First-principles data

Q: What does r2SCAN meta-GGA give for a (010) slab of orthorhombic CsBaI3 (Pnma) (10.5-Å-thick slab)?
A: The valence band maximum below the vacuum level is 6.1 eV.

Task: estimate the HSE06 hybrid DFT result for a (0001) slab of trigonal SnO2 (P3221) (6.3-Å-thick slab).
Answer: valence band maximum below the vacuum level 8.9 eV
Measurements on SnO2 (rutile, P42/mnm) find an ionisation energy of 8.5 eV.

Task: estimate the HSE06@PBE result for a (10-10) slab of trigonal Mg3SSe2 (P-3m1) (6.6-Å-thick slab).
Answer: valence band maximum below the vacuum level 4.9 eV

Q: What does DFT (PBEsol) give for a (11-20) slab of rhombohedral CsLuS2 (R-3m) (6.0-Å-thick slab)?
A: The valence band maximum below the vacuum level is 3.5 eV.

Q: What does DFT (PBEsol) give for a (11-20) slab of rhombohedral Al2NP (R3m) (5.2-Å-thick slab)?
A: The valence band maximum below the vacuum level is 5.2 eV.

Q: What does r2SCAN+D3(BJ)-ATM give for a neutral O vacancy in a sheet of MgTiO3 (30-atom cell) (remark: doubtful)?
A: The valence band maximum below the vacuum level is 3.2 eV.

Q: What does r2SCAN+D3(BJ) give for a nanosheet of 2H-WSSe (number of layers: 2) (remark: doubtful)?
A: The valence band maximum below the vacuum level is 4.5 eV.

Task: estimate the HSE06 hybrid DFT result for a nanosheet of AlN.
Answer: valence band maximum below the vacuum level 6.1 eV

Q: What does DFT-LDA give for a nanosheet of β-InSe (P63/mmc) (1 monolayer)?
A: The valence band maximum below the vacuum level is 6.2 eV.

Q: What does r2SCAN meta-GGA give for a (100) slab of orthorhombic InAl4P3As2 (Imm2) (6.0-Å-thick slab)?
A: The valence band maximum below the vacuum level is 5.5 eV.

Q: What does PBE0@PBE give for a Se atom occupying a N lattice site (Se_N) in a sheet of BN (1/16 substitution) (remark: doubtful)?
A: The valence band maximum below the vacuum level is 3.6 eV.

Q: What does DFT (PBEsol) give for a (100) slab of monoclinic Sc2O3 (4.3-Å-thick slab)?
A: The valence band maximum below the vacuum level is 5.8 eV.

Q: What does WC give for the (11-20) surface of Hg5SSe4 (R3m) (8.6 Å film)?
A: The valence band maximum below the vacuum level is 5.3 eV.

Task: estimate the DFT (PBEsol) result for a (11-20) slab of trigonal TiSiC2 (P3m1) (8.1-Å-thick slab).
Answer: valence band maximum below the vacuum level 4.4 eV

Q: What does DFT-LDA give for a (11-20) slab of trigonal Ga3P2As (P3m1) (5.8-Å-thick slab)?
A: The valence band maximum below the vacuum level is 5.4 eV.

Q: What does DFT (PBE) give for a (10-10) surface slab of InAs (thickness ≈ 8 Å, Sb substituted for the outermost As)?
A: The valence band maximum below the vacuum level is 4.3 eV.

Q: What does MS2 give for a (11-20) slab of trigonal GaAl2P3 (P3m1) (3.9-Å-thick slab)?
A: The valence band maximum below the vacuum level is 6.2 eV.

Task: estimate the r2SCAN+rVV10 result for a nanosheet of 3R-WS2 (number of layers: 2) (remark: doubtful).
Answer: valence band maximum below the vacuum level 5.4 eV
Measurements on WS2 (R3m) find an ionisation energy of 5.74 eV (film, 1 layer).

Q: What does r2SCAN meta-GGA give for a (001) slab of rock-salt NaBr (11.8-Å-thick slab)?
A: The valence band maximum below the vacuum level is 6.7 eV.

Task: estimate the DFT (PBEsol) result for a (010) slab of monoclinic Pb3Sn2S5 (C2/m) (4.2-Å-thick slab).
Answer: valence band maximum below the vacuum level 4.8 eV

Task: estimate the DFT (PBE) result for a neutral missing Zn atom (v_Zn) in a sheet of ZnGeCl6 (32 atoms per supercell).
Answer: valence band maximum below the vacuum level 7.7 eV

Task: estimate the PBE0@PBE result for a (010) slab of orthorhombic CdHgZnS3 (Imm2) (7.9-Å-thick slab).
Answer: valence band maximum below the vacuum level 6.7 eV

Task: estimate the HSE06 hybrid DFT result for a (100) slab of orthorhombic SnGeO4 (Cmmm) (12.9-Å-thick slab).
Answer: valence band maximum below the vacuum level 9.1 eV

Q: What does DFT-LDA give for the (001) surface of rock-salt ScN (Fm-3m) (4.5 Å film)?
A: The valence band maximum below the vacuum level is 3.6 eV.